DFT results

We ran DFT (r2SCAN) on WO₃ [I23, #197] and found that its volume per atom is 13.4 A^3/atom. Measurements on WO3 (P21/c) find a volume of 13.22 Å³/atom (diffraction).
When the (101) surface of Hf3CoRh2Bi3 [I-4m2] (no spin) is calculated with DFT (r2SCAN) (remark: may be polar), the surface formation energy is 1.68 J/m².